Q: What does r2SCAN+rVV10 give for the (001) surface of Hf2Cd in I4/mmm (6.9 Å film)?
A: The electron work function is 4.26 eV.

Task: estimate the GGA-PBE result for Ga<sub>3</sub>In<sub>2</sub>As<sub>5</sub> (11-20) in R3m, #160 (8.4 Å film).
Answer: calculated E<sub>g</sub> 0.95 eV
Experiment gives Ga0.6In0.4As (alloy, F-43m) a band gap of 0.9 eV (polycrystal, direct, n-type, extrapolated to 0 K, optical absorption).

Task: estimate the PET-OMat-S (machine-learned potential) result for orthorhombic PtSi (001) in Pnma, #62 (6.0 Å film).
Answer: surface energy 1.24 J m-2

Q: What does PBE0@PBE give for B1 BaS (110) (4.4 Å film)?
A: The calculated direct gap E<sub>g</sub>,dir is 4.027 eV.
Experimentally, bulk BaS (NaCl structure, Fm-3m) has a smallest direct gap of 3.94 eV (2 K, at X).

Task: estimate the PET-OMat-S (machine-learned potential) result for the (100) surface of MoCoNiCu in I-4m2 (7.2 Å film).
Answer: surface energy 2.35 J m-2

Task: estimate the GGA-PBE result for ZnHg<sub>2</sub>Te<sub>3</sub> (010) in Imm2, #44 (6.9 Å film).
Answer: surface energy 0.14 J m-2

Q: What does r2SCAN+D3(BJ) give for a Cl-on-S substitution in TiSSe in P-3m1, #164 (1 in 8)?
A: The substitution energy E<sub>sub</sub> is -0.54 eV.

Q: What does GGA-PBEsol give for Al<sub>3</sub>Zn<sub>2</sub> (010) in Immm, #71 (14.2 Å film)?
A: The electron work function is 4.06 eV.

Q: What does GGA-PBEsol give for Sc3Al2InN6 in Pmm2?
A: The average volume per atom is 10.5 Å³ per atom.

Task: estimate the GGA-PBE result for the (10-10) surface of wurtzite ZnS in P63mc (16.2 Å film).
Answer: valence band maximum below the vacuum level 5.87 eV
Experimentally, ZnS (phase not stated) has an ionisation energy of 7.5 eV.

Task: estimate the DFT-LDA result for PbMg<sub>5</sub> (10-10) in P-62m, #189 (9.6 Å film) (remark: doubtful: it includes the strain energy of another functional's geometry).
Answer: surface energy 0.77 J m-2

Task: estimate the r²SCAN result for a neutral O vacancy (site 2 of 8) in HfZrTi2O8 in Cm (36-atom cell, from the pure elements).
Answer: E<sub>f</sub> 5.97 eV

Task: estimate the GGA-PBEsol result for a neutral vacancy on the N sublattice (next to 6 In) in In<sub>3</sub>ScN<sub>4</sub> in Pm-3m, #221 (32-atom cell, from the pure elements).
Answer: E<sub>f</sub> 1.81 eV

Task: estimate the HSE06@PBE result for α-LiSiNO (100) (5.2 Å film).
Answer: conduction band minimum below the vacuum level 2.01 eV

Q: What does r²SCAN give for NaCl-type SrS (001) (17.9 Å film)?
A: The calculated direct gap E<sub>g</sub>,dir is 2.817 eV.
Experiment gives bulk SrS (NaCl type, Fm-3m) a smallest direct gap of 4.83 eV (single crystal, 2 K, direct gap at X point).

Q: What does GGA-PBE give for Ni in Fm-3m?
A: The N(E) within ~0.2 eV of E<sub>F</sub> is 1.610 states/eV per atom, the mean Fermi velocity ⟨v<sub>F</sub>⟩ is 2.875 10⁵ m/s, the spin polarization ratio near the Fermi energy is -79.11 % and the maximum site-projected spin moment is 0.618 μ_B.
Experiment gives it an ordered moment of 0.62 μB (for Ni, neutron scattering).